Calculated properties

| Compound | Space group | System | Theory | Cell volume per atom [Å³ per atom] | experimental value |
|---|---|---|---|---|---|
| BaSrICl<sub>3</sub> | R3m | - | DFT (PBEsol) | 34 | - |
| Sc<sub>3</sub>RhNi<sub>2</sub> | P4/mmm | - | vdW-DF | 17 | - |
| Mo<sub>2</sub>RuIr<sub>5</sub>Al<sub>4</sub> | I4/mmm | - | PET-MAD-S 1.6 (machine-learned potential) | 14 | - |
| In<sub>2</sub>GaTe<sub>2</sub>Se | P-3m1 | +1.5% isotropic strain within the (11-20) plane | optPBE-vdW | 29 | - |
| Sn<sub>3</sub>S<sub>2</sub>Se | P4/mmm | - | r2SCAN meta-GGA | 25 | - |
| LuAg<sub>2</sub>In | I4/mmm | - | r2SCAN meta-GGA | 20 | - |
| PtMo<sub>2</sub>S<sub>3</sub>Se<sub>3</sub> | P3m1 | - | r²SCAN+rVV10 | 20 | - |
| K3Mg2BiO6 | C2/m | - | DFT (PBEsol) | 14 | - |
| Y<sub>6</sub>O | P-31m | - | DFT (PBEsol) | 26 | - |
| tetragonal ZrOS | P4/nmm | - | DFT-LDA | 13 | ZrOS (P213): volume = 15.40 Å³/atom (diffraction) |
| ZnHgSnGeP<sub>4</sub> | I-4 | - | DFT (PBEsol) | 22 | - |
| CuGaSn | F-43m | - | r2SCAN meta-GGA | 19 | - |
| VF<sub>2</sub>Cl<sub>2</sub> | P2/c | - | rVV10 | 19 | - |
| TiMo<sub>2</sub>TaSi<sub>4</sub> | Pmm2 | - | MS1 | 15 | - |
| tantalum arsenide | P-62m | - | PET-OMat-S (machine-learned potential) | 20 | - |
| CaSn<sub>3</sub>Se<sub>4</sub> | Pm-3m | - | rVV10 | 28 | - |
| MgBiO<sub>3</sub> | R-3 | - | r2SCAN meta-GGA | 13 | - |
| BaAu<sub>3</sub>Ga<sub>2</sub> | P6/mmm | - | AM05 | 21 | - |
| TaWIr6 | P-6m2 | - | DFT-LDA | 14 | - |
| hexagonal delafossite YCuO<sub>2</sub> | - | -1.6% axial strain in the [0001] direction | MS-B86bl | 16 | - |
| Rb<sub>3</sub>CO<sub>3</sub>F | P6<sub>3</sub>/m | - | r2SCAN meta-GGA | 19 | Rb3CO3F (R-3c): volume = 18.92 Å³/atom (diffraction) |
| Pb4CdTe5 | I4/m | - | PET-OMat-S (machine-learned potential) | 34 | - |
| CoNi<sub>2</sub>Ga<sub>3</sub> | P4/mmm | at a pressure of 8 GPa | DFT (PBEsol) | 11 | - |
| Cd2TeSe | P-4m2 | - | r2SCAN meta-GGA | 32 | - |